| compound | symmetry | system | functional | remark | result | experiment |
|---|---|---|---|---|---|---|
| ordered Zr<sub>0.75</sub>Ti<sub>0.25</sub>Se<sub>2</sub> | R-3m | - | HSE06+D3(BJ) | - | calculated largest energy gap near the Fermi level 0.335 eV; calculated E<sub>gap</sub> (HOMO-LUMO) 0.335 eV | - |
| copper thallium aluminum selenide (Cu<sub>2</sub>TlAlSe<sub>4</sub>) | I-42m | - | B3LYP | - | calculated largest energy gap near the Fermi level 0.737 eV; calculated E<sub>gap</sub> (HOMO-LUMO) 0.666 eV | - |
| RhCo3Sb12 | R-3 | - | HSE06 hybrid DFT | - | calculated largest energy gap near the Fermi level 0.528 eV; calculated E<sub>gap</sub> (HOMO-LUMO) 0.528 eV | - |
| HfSSe | P3m1 | - | optB88-vdW | - | calculated largest energy gap near the Fermi level 0.399 eV; calculated E<sub>gap</sub> (HOMO-LUMO) 0.399 eV | - |
| AgSe<sub>2</sub>NbO<sub>7</sub> | Cmcm | point defect S<sub>Se</sub>, 1 out of 8 | rVV10 | - | calculated largest energy gap near the Fermi level 1.544 eV; calculated E<sub>gap</sub> (HOMO-LUMO) 1.544 eV | undoped AgSe2NbO7 (Cmcm): band gap 3.12 eV (powder, 295 K, diffuse reflectance) |
| ordered W<sub>0.25</sub>Mo<sub>0.75</sub>S<sub>1.75</sub>Se<sub>0.25</sub> | Cm | - | HSE06@PBE | - | calculated largest energy gap near the Fermi level 1.342 eV; calculated E<sub>gap</sub> (HOMO-LUMO) 1.342 eV | - |
| 3R β-CuCNS | - | point defect Sn<sub>Cu</sub>, 1 out of 8 | r2SCAN meta-GGA | - | calculated largest energy gap near the Fermi level 1.386 eV; calculated E<sub>gap</sub> (HOMO-LUMO) 0.000 eV | undoped CuCNS (beta, hexagonal (rhombohedral), R3m): band gap 3.6 eV (powder, UV-visible absorption) |
| rhombohedral aluminum carbide | R-3m | point defect Ag<sub>Al</sub> (site 1 of 2), 1 out of 16 | HSE06 hybrid DFT | doubtful | calculated largest energy gap near the Fermi level 0.543 eV; net spin magnetisation per cell 0.500 μB; maximum local spin moment 0.083 μB | undoped Al4C3 (R-3m): band gap 2.3 eV (single crystal, optical absorption) |
| barium yttrium oxide | Cmcm | neutral point defect Vac<sub>Y</sub>, 28-atom supercell | HSE06 hybrid DFT | - | calculated largest energy gap near the Fermi level 2.410 eV; calculated E<sub>gap</sub> (HOMO-LUMO) 1.433 eV; net spin magnetisation per cell 3 μB; maximum local spin moment 0.875 μB | - |
| CuBSSe | Cc | As substituting for S, 1 in 10 | HSE06 hybrid DFT | - | calculated largest energy gap near the Fermi level 1.959 eV; calculated E<sub>gap</sub> (HOMO-LUMO) 0.000 eV | - |
| Zr<sub>2</sub>HfS<sub>4</sub>Se<sub>2</sub> | P3m1 | substitutional vanadium impurity at the Hf site, 1 out of 4 | DD-RSH-CAM | doubtful: the moment doesn't fit the electron count, so bands are partly filled on this k-mesh | calculated largest energy gap near the Fermi level 0.919 eV; calculated E<sub>gap</sub> (HOMO-LUMO) 0.000 eV; net spin magnetisation per cell 2 μB; maximum local spin moment 1.881 μB | - |
| barium palladium telluride (BaPdTe) | P6<sub>3</sub>/mmc | - | HSE06 hybrid DFT | - | calculated largest energy gap near the Fermi level 0.648 eV; calculated E<sub>gap</sub> (HOMO-LUMO) 0.648 eV | - |
| AlIn<sub>2</sub>BAs<sub>4</sub> | Amm2 | point defect Ge<sub>B</sub>, 1 out of 4 | HSE06 hybrid DFT | - | calculated largest energy gap near the Fermi level 0.343 eV; calculated E<sub>gap</sub> (HOMO-LUMO) 0.000 eV | - |
| LiNbO3-type zinc metatitanate | R3c | - | SCAN0 | - | calculated largest energy gap near the Fermi level 5.622 eV; calculated E<sub>gap</sub> (HOMO-LUMO) 5.622 eV | ZnTiO3 (R-3): band gap 3.1 eV |
| trigonal Al4GaInAs6 | P3m1, trigonal | - | DFT-LDA | - | calculated largest energy gap near the Fermi level 0.543 eV; calculated E<sub>gap</sub> (HOMO-LUMO) 0.543 eV | - |
| HfZr3S4Se4 | P1 | neutral Se interstitial, 24-atom cell | M11 | - | calculated largest energy gap near the Fermi level 5.425 eV; calculated E<sub>gap</sub> (HOMO-LUMO) 5.425 eV | - |
| GaIn<sub>2</sub>Se<sub>2</sub>S | P3m1 | neutral point defect S<sub>Ga</sub> (site 1 of 2), 36-atom supercell | r2SCAN+D3(BJ) | - | calculated largest energy gap near the Fermi level 0.631 eV; calculated E<sub>gap</sub> (HOMO-LUMO) 0.029 eV | - |
| post-titanite CaGe<sub>2</sub>O<sub>5</sub> | - | point defect Sn<sub>Ca</sub>, 1 out of 4 | PBE0 | - | calculated largest energy gap near the Fermi level 2.722 eV; calculated E<sub>gap</sub> (HOMO-LUMO) 2.722 eV | - |
| MgH<sub>4</sub>O<sub>2</sub>I<sub>2</sub> | C2/m | - | r2SCAN+D3(BJ) | - | calculated largest energy gap near the Fermi level 4.418 eV; calculated E<sub>gap</sub> (HOMO-LUMO) 4.418 eV | - |
| Ca2AlGeP | P21/m | - | HSE06 hybrid DFT | - | calculated largest energy gap near the Fermi level 0.521 eV; calculated E<sub>gap</sub> (HOMO-LUMO) 0.521 eV | - |
| magnesium manganese oxide (Mg<sub>2</sub>MnO<sub>3</sub>) | C2/m | - | r2SCAN meta-GGA | - | calculated largest energy gap near the Fermi level 2.583 eV; calculated E<sub>gap</sub> (HOMO-LUMO) 2.583 eV | - |
| ordered Cd<sub>0.375</sub>Zn<sub>0.625</sub>S<sub>0.625</sub>Se<sub>0.375</sub> | Pm | - | HSE06 hybrid DFT | - | calculated largest energy gap near the Fermi level 2.118 eV; calculated E<sub>gap</sub> (HOMO-LUMO) 2.118 eV | - |
| gallium aluminum phosphide (Ga<sub>2</sub>AlP<sub>3</sub>) | P-4m2 | neutral point defect Al<sub>Ga</sub> (site 2 of 3), 48-atom supercell | DD-r2SCANH | - | calculated largest energy gap near the Fermi level 2.421 eV; calculated E<sub>gap</sub> (HOMO-LUMO) 2.421 eV | - |
| ordered Hf<sub>0.5</sub>Zr<sub>0.5</sub>STe | - | neutral point defect Vac<sub>Zr</sub> in a sheet, 36-atom supercell | HISS | doubtful | calculated largest energy gap near the Fermi level 0.549 eV; calculated E<sub>gap</sub> (HOMO-LUMO) 0.549 eV; net spin magnetisation per cell 2 μB | - |